Calculated properties

RbBaRhF6 in F-43m | r²SCAN | formation energy -2.95 eV per atom
AuCuLa2Pt2Zn4 in P-4m2 | r²SCAN | lattice parameter along the a axis 4.168 Å | c-axis length 11.18 Å | calculated density 10.18 g/cm3 | ⟨dNN⟩ 2.685 Å | smallest first-neighbour distance of copper 2.542 Å | maximum distance from Cu to its first-shell neighbors 2.542 Å
SSeZr in Pmn21 | LDA (VWN) | calculated direct gap Eg,dir 0.667 eV
Sc3CoIn in P63/mmc | vdW-DF-cx | DOS within ~0.2 eV of EF 0.979 states/eV per atom
tantalum niobium nitride TaNb3N4 in C2/m | r²SCAN | mean atomic volume 10.7 A^3/atom
LiLuNiPb in F-43m, +0.5% biaxial strain in the (001) plane | PBE0-1/3 (remark: doubtful: the k-points may have missed a band edge, or a crossing of bands) | calculated direct gap Eg,dir 1.498 eV
IrF2I2 in Cmmm | DFT-LDA | DOS within ~0.4 eV of EF 0.303 states/eV per atom
manganese iron germanide MnFe3Ge4 in R3 | PET-OMat-S (machine-learned potential) | Hill-averaged shear modulus GH 76.64 GPa | VRH-averaged elastic modulus E 190.6 GPa | C11 232.6 GPa | C12 78.49 GPa | C13 64.02 GPa | C33 236.2 GPa
ZnCd3TeSe3 in R3m | r²SCAN | formation energy -0.70 eV per atom
zinc tantalate in P42/mnm | MACE-MPA-0 (machine-learned potential) (remark: without LO-TO splitting) | maximum zone-center phonon frequency (no LO-TO splitting) 854 cm-1
C10H2CuF12O4 in P-1 | optPBE-vdW | lowest q = 0 optical phonon frequency ν_opt (minus sign if imaginary) 30.58 cm-1
K2NiF4-type rubidium tetrafluoromanganate(II) | rSCAN | net spin moment 0.71 μ_B/atom
intermetallic CaInSn in P63/mmc, at 0.5 GPa | PET-OMat-S (machine-learned potential) | mean atomic volume 27.5 A^3/atom
β-tin selenide, uniaxial [001] strain of +2%, laterally clamped | mBJ | CBM effective mass 0.22 m_0
AlIn2PdRh2Zr3 in Amm2, (001) in-plane biaxial strain of +2% | GGA-PBEsol | mean atomic volume 18.5 A^3/atom
lead phosphide Pb3P4 in P-43m | HSE | calculated direct gap Eg,dir 0.613 eV
AsP2Sr in P-1 | TASK | CBM effective mass 0.40 m_0
In5Ga3Te4Se4 in P3m1 | MACE-MPA-0+D3(BJ) (machine-learned potential) | mean atomic volume 30.5 A^3/atom
Hf2Mn3Fe in R-3m | PBEsol+DMFT | maximum dynamically screened moment of a d shell in the paramagnetic state 0.782 Bohr magnetons | max. instantaneous d moment 2.159 Bohr magnetons | ratio of the quasiparticle effective mass to the band mass 1.803
Pt3Se6Te2V in P3m1, +2% axial strain in the [11-20] direction | rev-vdW-DF2 | net spin moment 0.13 μ_B/atom
coronene (C24H12) | PET-OMAD-S+D3(BJ) (machine-learned potential) | mean atomic volume 9.1 A^3/atom [experiment: volume 9.85 Å³/atom (diffraction)]
intermetallic Ta2Mo5 in I4/mmm | DFT-LDA | DOS within ~0.2 eV of EF 0.509 states/eV per atom
intermetallic Au2Sn3Pb in Pn-3m | HISS | lowest q = 0 optical phonon frequency ν_opt (minus sign if imaginary) 30.01 cm-1
K2TeBrCl5 in I4mm, +1.2% uniaxial strain along [100] | PET-OMat-S (machine-learned potential) | mean atomic volume 33.6 A^3/atom